DFT results

- RbAsTe2 in R-3m, no. 166: r²SCAN volume per atom 34.1 Å^3/atom
- Ti4Au2C2N in P-3m1, no. 164: r²SCAN formation enthalpy -1.03 eV per atom
- InSeF in C2/m, no. 12: r²SCAN+rVV10 volume per atom 21.1 Å^3/atom
- LuCu2Si2 in I4/mmm: PBEsol electrical resistivity of a square nanowire 8 nm wide at room temperature 30.9 μΩ cm
- LiGaN in P-3m1, no. 164: r²SCAN me* 0.39 mₑ
- Li2RuSi in I4/mmm, no. 139: PBEsol formation enthalpy -0.37 eV per atom
- AuSb8 in P-3m1, no. 164: r²SCAN formation enthalpy 0.00 eV per atom
- ordered Hg0.5Cd0.5S in C2/c, no. 15: r²SCAN+rVV10 volume per atom 23.2 Å^3/atom
- LiTa3Au2H4 in P4/mmm, no. 123: r²SCAN frequency of the highest optical mode at q = 0 neglecting LO–TO splitting 1368 cm⁻¹, lowest optical phonon frequency 52 cm⁻¹, H vibrational wavenumber (in phase with its own images) 1236 cm⁻¹
- Ac2MgHfO6 in P21/c, no. 14: HSE06 calculated smallest valence-to-conduction band separation at the same k-point 5.54 eV, calculated density 9.16 g cm⁻³
- Zr3Se4 in P63/m, no. 176: r²SCAN, from the Fermi surface mean intraband plasma frequency 1.82 eV
- TiCoZnAl in F-43m: r²SCAN+rVV10 calculated density 6.35 g cm⁻³, energy above the convex hull of competing phases 102 meV atom⁻¹, cohesive energy 4.21 eV per atom
- Li4MgWN4 in Pmmn, no. 59: HSE06 calculated VBM–CBM gap 4.22 eV
- Na2W2O7 (sodium ditungstate) in Cmc21, no. 36: r²SCAN+rVV10 volume per atom 12.3 Å^3/atom [observed: Na2W2O7 (Cmce): volume = 14.36 Å³/atom (diffraction)]
- Cd3SiO5 (tricadmium silicate) in R3m, no. 160: HSE06 calculated smallest valence-to-conduction band separation at the same k-point 3.15 eV, calculated density 4.77 g cm⁻³, energy above the convex hull of competing phases 85 meV atom⁻¹
- Ca4LaN3 in R-3m, no. 166: r²SCAN net magnetization 0.00 μ_B/atom
- Bi(CO3)F in Pnma, no. 62: HSE06 calculated smallest valence-to-conduction band separation at the same k-point 5.16 eV, bandgap calculated with spin–orbit coupling (SOC) 3.89 eV, calculated density 4.83 g cm⁻³, energy above the convex hull of competing phases 5 meV atom⁻¹
- LuRh3 in Pm-3m, no. 221: r²SCAN+rVV10 formation enthalpy -0.58 eV per atom
- Nb2CP MAX phase: linear response in PBEsol electron-phonon coupling strength 0.39
- Tl2PbSb in P4/nmm, no. 129: PBEsol, Reuss's bound at 300 K bulk modulus in the Reuss approximation at room temperature calculated with the PBEsol functional 33.4 GPa
- RaBa2O2Te in Immm, no. 71: r²SCAN formation enthalpy -2.50 eV per atom
- La2CoN3 in Immm, no. 71: r²SCAN+rVV10 maximum on-site magnetic moment 1.50 Bohr magnetons, Js 0.28 T, absolute DOS spin polarization at EF 69 %, energetic preference for ferromagnetism over the lowest-lying alternative ordering 7.9 meV per magnetic atom
- ordered Y2Sn0.5Ge1.5O7 in R-3m, no. 166: r²SCAN volume per atom 11.5 Å^3/atom
- Ga6P5SCl in Pmn21, no. 31: r²SCAN+D4 formation enthalpy -0.65 eV per atom
- LiInGa in Pnma, no. 62: r²SCAN formation enthalpy -0.22 eV per atom
- Bi2CdHfO6 in R3: HSE06 with spin-orbit coupling proportion of conduction band edge spin polarization along one axis, HSE06 hybrid functional 92 %, CB-edge spin splitting Δc from HSE06 290 meV, HSE06+SOC band gap 3.82 eV, HSE06 spin splitting at the valence band maximum 25 meV, HSE06 Rashba coefficient αR at the CBM 1.13 eV Å, HSE06 overall share of conduction-band-edge spins along a single axis 84 %
- SmOI in P4/nmm: r²SCAN+rVV10 (remark: 4f levels left out) calculated VBM–CBM gap 3.98 eV
- α-GeSe in Pnma: derived from perturbation theory for the dielectric response (r²SCAN) in-plane birefringence 0.049
- CsHgSb in P63/mmc, no. 194: r²SCAN+rVV10 net magnetization 0.00 μ_B/atom
- anatase titanium dioxide in I41/amd, no. 141: HSE06 calculated VBM–CBM gap 3.64 eV [observed: band gap = 3.2 eV (anatase)]
- rock-salt protactinium nitride: r²SCAN formation enthalpy -1.78 eV per atom
- CsPdBr3 in C2/m, no. 12: HSE06 calculated VBM–CBM gap 2.40 eV